Calculated properties

DFT (r2SCAN) predicts that LiB3 in P4/mbm has a magnetic moment of 0.0 Bohr magnetons per atom. DFT (PBE) gives lithium nitride (Li3N) in P6/mmm a ΔEf of -0.4 eV/atom. In experiments on it, the formation enthalpy is -165 kJ/mol (298 K). r²SCAN+rVV10 predicts that Br5Na4Tl in I4/m has a magnetic moment of 0.0 Bohr magnetons per atom. hybrid DFT (HSE06) predicts that AlInTe3 in Cc has a computed smallest direct gap of 1.86 eV. hybrid DFT (HSE06) gives ordered Sr0.5Ca0.5SiN2 in Pc a computed band-gap energy of 4.8 eV. hybrid DFT (HSE06) predicts that Au2CuS2Tl in C2/m has a ΔEf of -0.3 eV/atom. r²SCAN+U predicts that MnNiO6Te in P42nm has a density of 6.05 g/cc. DFT (r2SCAN) predicts that potassium metaphosphate (KPO3) in P21/c has a volume of 15 Å³ per atom. As measured, KPO3 (Pnma) has a volume of 17.11 Å³/atom (diffraction). r²SCAN+rVV10 gives Br8Li6Pd in I4/mmm (spin polarization neglected) a volume of 21 Å³ per atom. DFT (r2SCAN) predicts that MnCrSe2Br in Pnma has a density of 5.06 g/cc, a formation energy ΔEcp relative to the most competing phases of 83 meV per atom and a cohesive energy Ec of 3.54 eV/atom. hybrid DFT (HSE06) predicts that BFLiO4P in P21 has a computed smallest direct gap of 8.77 eV. DFT (r2SCAN) predicts that C2MoZr in P63/mmc has a density of 7.68 g/cc, a formation energy ΔEcp relative to the most competing phases of -8 meV per atom, a cohesive energy Ec of 7.23 eV/atom and a total density of states (TDOS) at EF of 0.03 per eV per atom. DFT (r2SCAN) predicts that K2Co(HPO3)2·2H2O in C2/m has a volume of 12 Å³ per atom. In the lab, it shows a volume of 11.56 Å³/atom (295 K, diffraction). DFT (PBE) predicts that calcite-type gallium borate has a ΔEf of -2.1 eV/atom. r²SCAN+rVV10 gives thallium antimonide (TlSb) in Pm-3m a magnetic moment of 0.0 Bohr magnetons per atom. rev-vdW-DF2 gives PdIF in Pca21 a density of 6.62 g/cc. hybrid DFT (HSE06) predicts that RbRa2Nb3O10 in Cm has a computed smallest direct gap of 3.93 eV, a computed E_gap with SO coupling of 3.39 eV, a density of 6.76 g/cc and a formation energy ΔEcp relative to the most competing phases of 43 meV per atom. DFT (PBE) predicts that NiSc2Si2 in Immm has a volume of 16 Å³ per atom. r²SCAN+rVV10 gives radium bromide (RaBr2) in P-62m a volume of 36 Å³ per atom. DFT (r2SCAN) predicts that CaO6PbTe in P42nm has a computed band-gap energy of 0.7 eV. PET-OMat, harmonic (on a structure that the potential relaxed and DFT didn't) predicts that Be2F6Mn in C2/c has a lowest zone-center optical phonon frequency (MLIP, imaginary shown as negative) of 75 cm-1, a maximum phonon frequency at Γ from a machine-learned interatomic potential (no NAC) of 855 cm-1, a lowest vibrational wavenumber among modes that double the unit cell (machine-learned force field, negative when imaginary) of 48 cm-1, an imaginary soft-mode frequency from an ML potential (most negative value, 0 if none) of 0 cm-1, a highest phonon frequency from a machine-learned interatomic potential of 932 cm-1 and a ⟨ωph⟩ (ML potential) of 374 cm-1. a fit to the RPA's screening (on r²SCAN's bands) gives B2Cu2S5Zn in P1 an inverse screening length of 1.35 Å⁻¹. DFT (r2SCAN) gives Ba3O7Ru2 in I4/mmm a density of 6.98 g/cc, a formation energy ΔEcp relative to the most competing phases of 9 meV per atom, a cohesive energy Ec of 5.41 eV/atom and a total density of states (TDOS) at EF of 0.17 per eV per atom. r²SCAN+D4 gives Y3BiSe6 in P21/m a density of 6.24 g/cc and a formation energy ΔEcp relative to the most competing phases of 31 meV per atom.